Simulation summary

Compound, Symmetry, System, Theory, Ce(III) luminescence Stokes shift (est.) [eV], Estimated FWHM of each of the two Ce³⁺ emission bands at 300 K [meV]
Ca3MgTe4, R-3m, -, an estimate of Ce³⁺'s light (r²SCAN+U ΔSCF and a learned potential's force constants), 0.11, 126
orthorhombic GdLuO3, Pnma, -, an estimate of Ce³⁺'s light (r²SCAN+U ΔSCF and a learned potential's force constants), 0.37, 240
monoclinic YP3O9, Cc, -, an estimate of Ce³⁺'s light (r²SCAN+U ΔSCF and a learned potential's force constants), 0.17, 171
monoclinic KYSiS4, P21, -, an estimate of Ce³⁺'s light (PBEsol ΔSCF and a learned potential's force constants), 0.28, 211
cubic Rb2NaYCl6, Fm-3m, -, an estimate of Ce³⁺'s light (r²SCAN+U ΔSCF and a learned potential's force constants), 0.13, 140
rhombohedral Sr3Sc4O9, R3, site: Sr1, an estimate of Ce³⁺'s light (PBEsol ΔSCF and a learned potential's force constants), 0.51, 300
monoclinic Ca2Si5N8, Cc, -, an estimate of Ce³⁺'s light (r²SCAN+U ΔSCF and a learned potential's force constants), 0.42, 261
Y2Si3O3N4 melilite, -, -, an estimate of Ce³⁺'s light (PBEsol ΔSCF and a learned potential's force constants), 0.20, 196
viitaniemiite (NaCaAl(PO4)(OH)F2), -, -, an estimate of Ce³⁺'s light (r²SCAN+U ΔSCF and a learned potential's force constants), 0.19, 176
cubic Ca3Ga2Si3O12, Ia-3d, -, an estimate of Ce³⁺'s light (r²SCAN+U ΔSCF and a learned potential's force constants), 0.26, 215
rhombohedral NaGdS2, R-3m, -, an estimate of Ce³⁺'s light (PBEsol ΔSCF and a learned potential's force constants), 0.23, 191
triclinic CaSi2O5, -, -, an estimate of Ce³⁺'s light (r²SCAN+U ΔSCF and a learned potential's force constants), 0.30, 228
Gd2SiO5, P21/c, -, an estimate of Ce³⁺'s light (r²SCAN+U ΔSCF and a learned potential's force constants), 0.17, 167
monoclinic KGdSiS4, P21/m, -, an estimate of Ce³⁺'s light (r²SCAN+U ΔSCF and a learned potential's force constants), 0.22, 185
brownmillerite-type Ca2Al2O5, -, -, an estimate of Ce³⁺'s light (PBEsol ΔSCF and a learned potential's force constants), 0.78, 358
LiLuCl4, P2/c, -, an estimate of Ce³⁺'s light (r²SCAN+U ΔSCF and a learned potential's force constants), 0.16, 154
elpasolite Cs2LiLuCl6, -, -, an estimate of Ce³⁺'s light (r²SCAN+U ΔSCF and a learned potential's force constants), 0.11, 132
hexagonal GdCl3, -, -, an estimate of Ce³⁺'s light (r²SCAN+U ΔSCF and a learned potential's force constants), 0.25, 195
olivine-type Ca2SiSe4, -, -, an estimate of Ce³⁺'s light (PBEsol ΔSCF and a learned potential's force constants), 0.41, 246
monoclinic La2SiO5, P21/c, -, an estimate of Ce³⁺'s light (PBEsol ΔSCF and a learned potential's force constants), 0.10, 133
trigonal SrAs2O6, P-31m, -, an estimate of Ce³⁺'s light (r²SCAN+U ΔSCF and a learned potential's force constants), 0.22, 204
scheelite-type BaWO4, I41/a, -, an estimate of Ce³⁺'s light (r²SCAN+U ΔSCF and a learned potential's force constants), 0.24, 202
cubic Ca6HfO8, Fm-3m, -, an estimate of Ce³⁺'s light (PBEsol ΔSCF and a learned potential's force constants), 0.27, 216
calcite (CaCO3), -, -, an estimate of Ce³⁺'s light (r²SCAN+U ΔSCF and a learned potential's force constants), 0.27, 209